According to DFT (PBEsol), HfN3TiV (I4mm, tetragonal) (biaxial ε∥ = +2.4%, (001) plane) has an average volume per atom of 10 Å3/atom. According to PET-OMat-S (machine-learned potential), KGdIr2Se6 (P4/mmm) (+1.2% biaxial strain in the (001) plane) has an average volume per atom of 24 Å3/atom. According to optB88-vdW, PbSe5Sn4 (I4/mmm, tetragonal) (biaxial ε∥ = +0.8%, (001) plane) has an average volume per atom of 30 Å3/atom. At the rVV10 level, SSe4Sn4Te3 (Pm, monoclinic) shows an average volume per atom of 30 Å3/atom. At the DFT (PBE) level, Au2FeNi (P4/mmm, tetragonal) (remark: not the ground state) shows an average volume per atom of 15 Å3/atom. At the MACE-MPA-0 (machine-learned potential) level, NaCl-type sodium iodide (uniaxially strained by -3% along [111]) shows an average volume per atom of 34 Å3/atom. In the lab, unstrained NaI (Fm-3m) shows a volume of 33.90 Å³/atom (diffraction). According to DFT (PBEsol), MgO4Zn3 (P3m1, trigonal) (biaxial ε∥ = -1.2%, (11-20) plane) has an average volume per atom of 12 Å3/atom. At the DFT (PBE) level, GeHf2Si3V2 (Pm, monoclinic) shows an average volume per atom of 16 Å3/atom.